First-principles data

Calculations on RbO3Cl (R3m) (+0.8% uniaxial strain along [1-100]) with PET-OMat-S (machine-learned potential) yield a cell volume per atom of 20.1 Å^3/atom. When unstrained RbO3Cl (R3m) is measured, the volume is 17.51 Å³/atom (diffraction).
Calculations on V2O5 (Pmmn) (+2% uniaxial strain along [100]) with DFT (LDA) yield a cell volume per atom of 11.7 Å^3/atom. Experimentally, unstrained V2O5 (Pmmn) has a volume of 12.65 Å³/atom (diffraction).
With DFT-PBE, we obtain for CZr3 (#167) a cell volume per atom of 19.0 Å^3/atom.
Calculations on As2IrMg (#160) (at 4.5 gigapascals) with DFT-PBE yield a cell volume per atom of 22.7 Å^3/atom.